Simulation summary

Formula	Symmetry	Case	observed	Theory	Remark	Result
orthorhombic YBO2Se	#36	S substituting for O (next to 2 B), 1/12 substitution	undoped YBO2Se (Cmc21): band gap 3.45 eV (optical)	hybrid DFT (HSE06)	-	calculated maximum gap around the Fermi energy 3.311 eV; calculated energy of the lowest unoccupied state relative to the highest occupied state 3.311 eV
monoclinic CaTa2O6 (calcium metatantalate)	#12	(010) facet, film thickness 7.6 Å	-	DFT (r2SCAN)	-	calculated smallest direct gap 4.295 eV
tetragonal ReSTe	#119	Co substituting for Re, 1/8 substitution	-	hybrid DFT (HSE06)	doubtful: it includes the strain energy of another functional's geometry	substitutional energy 1.5 eV
InGaAl4As6	P3m1	neutral As vacancy (site 3 of 6), 48-atom cell	-	DFT (LDA)	doubtful: the moment doesn't fit the electron count, so bands are partly filled on this k-mesh	total magnetic moment per cell 0.556 μB; largest local spin magnetic moment μ_spin 0.034 μB
(110)-oriented cubic Sr-Mg-La-In compound SrMgLaIn surface	#216	film thickness 11.2 Å	-	DFT (PBEsol)	-	surface energy γ 0.7 J/m2
Ag3Cu7	P4mm	(110) surface, 7.7 Å film	-	DFT (LDA)	doubtful: it includes the strain energy of another functional's geometry	surface energy γ 1.6 J/m2
GaIn3Te2Se2	-	atomically thin sheet	-	DFT (PBEsol)	-	ΔE_mix vs. isostructural 2D In3GaSe4 and 2D In3GaTe4 14.01 meV/atom
cubic Co-Ni compound Co7Ni	#225	-	-	PBEsol+DMFT	-	max. long-lived d moment (PM state) 0.834 μB; max. instantaneous d moment 1.635 μB
tetragonal lanthanum manganese ruthenium phosphide (LaMnRuP2)	#119	neutral native P interstitial, 25-atom simulation cell	-	DFT (PBEsol)	-	N(E) within ~0.4 eV of EF 0.589 states/eV per atom
hexagonal hafnium manganese germanide (Hf2Mn3Ge)	#194	(10-10) facet, film thickness 4.3 Å	-	PBEsol+SOC	doubtful	surface energy γ 3.0 J/m2
(100)-oriented tetragonal Fe-Ni compound FeNi6 surface	#139	film thickness 3.7 Å	-	EAM (force field)	-	surface energy γ 2.0 J/m2
monoclinic niobium copper telluride (NbCuTe2)	#11	(001) facet, film thickness 20.6 Å	-	HISS	doubtful: it includes the strain energy of another functional's geometry	surface energy γ 0.5 J/m2
trigonal ScK2CsP2O8	#164	Na substituting for K, 1/4 substitution	-	hybrid DFT (HSE06)	-	calculated maximum gap around the Fermi energy 6.149 eV; calculated energy of the lowest unoccupied state relative to the highest occupied state 6.149 eV
triclinic barium strontium tin telluride (Ba3SrSn2Te6)	#1	-	-	Hartree-Fock	doubtful: it includes the strain energy of another functional's geometry	ΔH_mix relative to Ba2SnTe3 (C2/c) and Sr2SnTe3 (C2/c) -15.99 meV/atom
(110)-oriented tetragonal Fe-Pt-Ni compound Fe2Pt3Ni surface	#123	film thickness 5.7 Å	-	DFT (PBEsol)	-	N(E) within ~0.2 eV of EF 1.349 states/eV per atom; degree of spin polarisation around EF -38.94 %; largest local spin magnetic moment μ_spin 3.202 μB
SrIn2S4	I422	-	-	vdW-DF3-opt1	-	calculated band-gap energy 2.2 eV